Formula  Symmetry  Theory  Result  lab value
Sc3Ru2Cu  P4/mmm  DFT (r2SCAN)  volume 16.6 Å³ per atom  -
TlHS4  P-1  r2SCAN+rVV10 shifted to the HSE06 gap  refractive index at long wavelengths 2.32; electronic permittivity 5.40; refractive index at 589 nm 2.50; birefringence at long wavelengths 0.345; birefringence at 589 nm 0.493; onset of direct absorption at 1 per μm 2.72 eV  -
Ba7PtAu3  Cm  DFT (r2SCAN)  mean Bader charge (Ba) 0.97 e; mean Bader charge (Pt) -1.93 e; mean Bader charge (Au) -1.63 e  -
Ca4RuN4  P-1  DFT (r2SCAN)  elastic constant (C44) 52.7 GPa; elastic constant (C55) 39.4 GPa; elastic constant (C66) 54.0 GPa; elastic constant (C14) -5.4 GPa; elastic constant (C15) -10.5 GPa; elastic constant (C16) -2.6 GPa  -
Zr5Sn3  P6_3/mcm  DFT (r2SCAN)  permittivity at 633 nm (ε1) 2.3; permittivity at 633 nm (ε2) 22  -
SrBr2  P4/n  r2SCAN+rVV10  volume 31.6 Å³ per atom  volume = 32.08 Å³/atom (diffraction)
YPd5Sn  P4/mmm  DFT (r2SCAN)  bulk modulus 135 GPa  -
Ni3OF5  P2/m  r2SCAN+U  site moments (O) 0.80 μB  -
CaAuP  P6_3/mmc  DFT (r2SCAN)  states at the Fermi level per eV per atom of its element (Ca 3d) 0.079; states at the Fermi level per eV per atom of its element (Au 5d) 0.007; states at the Fermi level per eV per atom of its element (P 3p) 0.023  -
Mg2CoIrGe2  Ibam  DFT (r2SCAN)  largest spin moment within a sphere 0.60 μB  -
LiBi2PtO6  P2_1/c  DFT (r2SCAN)  volume 12.4 Å³ per atom  -
NaCuOsO5  C2/c  hybrid DFT (HSE06)  computed least direct gap 0.44 eV; computed band gap with spin-orbit coupling 0.23 eV; computed least direct gap with spin-orbit coupling 0.23 eV  -
La8Ru3Ir2  C2/m  DFT (r2SCAN)  states at the Fermi level 0.34 per eV per atom  -
VPd5P  P4/mmm  DFT (r2SCAN)  field gradient Vzz (V) 1.59 ×10²¹ V/m²; field gradient's asymmetry (V) 0.00; quadrupole coupling size (V) 1.99 MHz; highest NQR line (V) 0.427 MHz; field gradient Vzz (P) 1.21 ×10²¹ V/m²; field gradient's asymmetry (P) 0.00  -
Sc5RuAg4  P4/mmm  DFT (r2SCAN)  plasma frequency 4.29 eV; rms Fermi velocity 4.71 ×10⁵ m/s; resistivity times mean free path 13.7 ×10⁻¹⁶ Ω m²; lowest plasma frequency 4.29 eV; highest plasma frequency 4.30 eV; resistivity times mean free path along best axis 13.2 ×10⁻¹⁶ Ω m²  -
Na3VSiO4(BO3)  P2_1/m  r2SCAN+U  distance to the next valence band of its spin 0.00 eV  -
MgCuAgAl  F-43m  DFT (r2SCAN)  colour CIELAB (L*) 84; colour CIELAB (a*) 0.00; colour CIELAB (b*) -8; colour CIELAB (C*) 8  -
Zr2RhPt3Si4  P-4m2  DFT (r2SCAN)  electrons per atom (filled shells, Zr 4d) 3.0; band centre from the Fermi level (filled shells, Zr 4d) -2.68 eV; electrons per atom (filled shells, Rh 4d) 8.3; band centre from the Fermi level (filled shells, Rh 4d) -3.72 eV; electrons per atom (filled shells, Pt 5d) 8.9; band centre from the Fermi level (filled shells, Pt 5d) -5.03 eV  -
PaNbVO6  P-31c  r2SCAN+U shifted to the HSE06 gap  computed onset above band gap 0.03 eV; onset of direct absorption at 10 per μm 2.37 eV; direct absorption at 589 nm 0.00 per μm; efficiency of an ideal solar cell 0.5 μm thick by direct absorption 20.1 %  -
Ba2RhAuZn6  Fm-3m  DFT (r2SCAN)  electrons per atom (filled shells, Ba 5p) 6.0; band centre from the Fermi level (filled shells, Ba 5p) -14.43 eV; electrons per atom (filled shells, Rh 4d) 8.9; band centre from the Fermi level (filled shells, Rh 4d) -2.81 eV; electrons per atom (filled shells, Au 5d) 9.8; band centre from the Fermi level (filled shells, Au 5d) -5.41 eV  -
CuScTe2  P2/m  r2SCAN+rVV10  colour CIELAB (L*) 68; colour CIELAB (a*) 2; colour CIELAB (b*) -4; colour CIELAB (C*) 4  -
Zr2Te3  R-3  hybrid DFT (HSE06)  computed band gap 0.00 eV  -
K3BAs2  C2/c  r2SCAN + SOC  valence spin splitting 0.00 meV; valence spin splitting coefficient α 0.00 eV Å; conduction spin splitting 0.00 meV; conduction spin splitting coefficient α 0.00 eV Å  -
BiNiIn2O6  R3  r2SCAN+U  shear modulus 59.0 GPa; Young's modulus 157 GPa; Poisson ratio 0.33; density 7.75 g/cm³; hydrostatic bulk modulus 153 GPa; universal anisotropy index 0.14  -